[MS2] Sc2HfPd (P4/mmm): density of states within about 0.2 eV of the Fermi level = 1.123 states/eV per atom, mean Fermi velocity = 2.924 10⁵ m/s
[r²SCAN] InAlNAs (R3m): volume = 18.6 Å³ per atom
[DFT-LDA] RuWO5 (C2/c): magnetic moment = 0.00 μB per atom
[MACE-MPA-0 (machine-learned potential)] Ca2Ag4Zn3Ga (P-4m2): volume = 21.0 Å³ per atom
[PET-OMat-S (machine-learned potential)] V6Ga2C (I4/mmm): volume = 13.0 Å³ per atom
[SG4] PbHg2STe2 (P3m1): bulk modulus = 29 GPa
[r²SCAN] KGe6 (Cmcm): volume = 23.1 Å³ per atom
[rev-vdW-DF2] MgAu2F12 (P-4m2), at 1.5 GPa: volume = 14.7 Å³ per atom
[TM] TaNb2Si2 (P4/mbm), (110) biaxial strain, ε_∥ = +1.6%, ε_⊥ = 0: density of states within about 0.2 eV of the Fermi level = 0.619 states/eV per atom
[GGA-PBEsol] La3Y2LuO9 (P3m1), under biaxial strain of -0.75% in the (10-10) plane: volume = 14.4 Å³ per atom
[mTASK] AuPF6 (C2/c): calculated band gap = 4.06 eV
[HSE] MoCr4In (F-43m), using the MoCr4Al cell parameters: calculated band gap = 0.00 eV
[PET-MAD-S 1.6+D3(BJ) (machine-learned potential)] Po2As2Se (R-3m): lowest optical phonon at the zone centre (negative if imaginary) = -40.97 cm⁻¹
[vdW-DF2] PdCo2PtGe2 (Amm2), at 3 GPa: magnetic moment = 0.00 μB per atom
[DFT-LDA] In5C3P (P6_3mc): calculated band gap = 0.00 eV
[r²SCAN+rVV10] ReVS2Se2 (P-6m2), on the lattice of ZrVS2Se2: density of states within about 0.2 eV of the Fermi level = 0.360 states/eV per atom, spin polarisation near the Fermi level = 69.33 %, largest spin moment on one atom = 1.453 μB
[GGA-PBEsol] Mg3Lu4Al (P4/mmm): elastic constant C33 = 61.49 GPa, elastic constant C44 = 60.74 GPa, Poisson's ratio (Hill average) = 0.260, longitudinal speed of sound in a polycrystal = 3.624 km/s, transverse speed of sound in a polycrystal = 2.064 km/s, elastic Debye temperature = 237.5 K
[EAM (force field)] Co3AgCu4 (Cm), [100]–[010] shear strain: +2.25%: energy relative to the unstrained cell = 0.612 meV/atom, shear stress = 0.697 GPa
[vdW-DF-C09] C8H18N2Se4 (C2/m): electron effective mass = 1.56 electron masses
[WC] Li2CaAsP (I4mm): density of states within about 0.2 eV of the Fermi level = 0.160 states/eV per atom
[GGA-PBEsol] Fe2Rh5Si (Pbam): volume = 13.0 Å³ per atom
[r²SCAN+rVV10] PtN2 (Pa-3), -1% biaxial strain in the (111) plane: electron effective mass = 0.60 electron masses
[GGA-PBEsol] GaS (Pnnm), started as P21/c: volume = 20.0 Å³ per atom; vs observed: GaS (P63/mmc): volume 21.57 Å³/atom (diffraction)
[GGA-PBEsol] KNaAl2Ge2 (P4mm): elastic constant C44 = 14.84 GPa, Poisson's ratio (Hill average) = 0.347